DFT results

trigonal NbWSe₂Te₂ (P3m1)
functional: r²SCAN+rVV10
formation energy: -0.52 eV/atom

trigonal ZrTiSnS₆ (P3m1)
functional: TPSSh
computed band gap: 1.09 eV

rhombohedral TiMo₄ (R3̄m), constrained to the CrMo₄ lattice
functional: PET-OMat-S (machine-learned potential)
lowest optical phonon at the zone centre (negative if imaginary): 209.0 cm⁻¹

LaAu2ZnSi (I-4m2)
functional: DFT (PBEsol)
bulk modulus: 113 GPa

hexagonal Sc₂As (P6̄2m)
functional: rev-vdW-DF2
volume: 19.8 Å³/atom

half-Heusler NbIrGe, +1.5% uniaxial strain parallel to [111]
functional: TM
volume: 17.7 Å³/atom
experiment: unstrained NbIrGe (Pnma): volume 15.52 Å³/atom (diffraction)

A15 Mo₃Al (Pm3̄n)
functional: r2SCAN meta-GGA
bulk modulus: 237 GPa

cubic MgO₂
functional: DFT-LDA
volume: 9.1 Å³/atom

hexagonal MgGeS₂ (P6₃mc)
functional: r²SCAN+rVV10+SOC
computed smallest direct gap: 2.345 eV

Y2SSe2 (R-3m)
functional: rVV10
elastic constant C13: 15.49 GPa
elastic constant C33: 44.67 GPa
elastic constant C44: 8.73 GPa
Poisson's ratio (Hill average): 0.284

rhombohedral Cu₂GeCl₆ (R3̄)
functional: PET-OMat-S+D3(BJ) (machine-learned potential)
shear modulus (Hill average): 14.19 GPa
Young's modulus (Hill average): 34.58 GPa
elastic constant C11: 54.60 GPa
elastic constant C12: 21.23 GPa
elastic constant C13: 2.09 GPa
elastic constant C33: 35.11 GPa

orthorhombic LiTlI₂ (Cmcm)
functional: DD-r²SCANH
computed smallest direct gap: 4.646 eV

tetragonal HfSbBi (P4/nmm)
functional: mBEEF
density of states within about 0.4 eV of the Fermi level: 0.323 states/eV per atom

tetragonal Ti₂Pt₂Cu₂InAl (P4̄m2)
functional: PET-OMat-S (machine-learned potential)
lowest optical phonon at the zone centre (negative if imaginary): 25.43 cm⁻¹

tetragonal AuCu₂Zn (I4̄m2)
functional: r2SCAN meta-GGA
computed band gap: 0.00 eV

trigonal BeTe (P3̄m1)
functional: rev-vdW-DF2
remark: without LO-TO splitting
highest zone-center phonon: 469 cm-1
experiment: BeTe (F-43m): highest zone-centre phonon 461 cm⁻¹ (film, Raman scattering)

monoclinic Rb₃KI₈ (Cm)
functional: rev-vdW-DF2
remark: doubtful
hole mass (harmonic mean over directions): 0.226 m_e

cubic TiRh₂In (Fm3̄m), constrained to the MgRh₂In lattice
functional: DFT-LDA
lowest optical phonon at the zone centre (negative if imaginary): 143.9 cm⁻¹

Cu (Fm-3m), +5.4% shear strain between [001] and [110]
functional: SCAN+rVV10
density of states within about 0.2 eV of the Fermi level: 0.281 states/eV per atom
mean Fermi velocity: 11.46 10⁵ m/s
Drude plasma energy (mean over directions): 9.400 eV
resistivity times mean free path, ρλ (mean over directions): 6.430 10⁻¹⁶ Ω m²
shear stress: 6.060 GPa
experiment: unstrained Cu (Fm-3m): plasma energy 9.3 eV (bulk, Drude parameter)

Zr2SnS5Se (P3m1)
functional: rVV10
remark: without LO-TO splitting
highest zone-center phonon: 330 cm-1

monoclinic Ca₂Bi₂AlBO₈ (Cm)
functional: PBEsol+D3
formation energy: -2.42 eV/atom

monoclinic MgAgAlTe₃ (Cm)
functional: r2SCAN meta-GGA
lowest optical phonon at the zone centre (negative if imaginary): 33.96 cm⁻¹

tetragonal SrMgZnGa₂ (I4̄m2), under 4 GPa
functional: WC
volume: 20.2 Å³/atom

Li2Al (Cmcm), on the lattice of Li2Ga
functional: HSE06 hybrid DFT
density of states within about 0.2 eV of the Fermi level: 0.213 states/eV per atom